Formula  Symmetry  System  Method  Theoretical band gap [eV]  observed
tetragonal LiInSn2As4  I-4  under 3 GPa pressure  PBE0@PBE  1.6  -
monoclinic CuGaSSe  Cc  -  PBE+D4  0.3  CuGaSSe (I-42d): band gap = 2.08 eV (experimental value quoted from Samanta)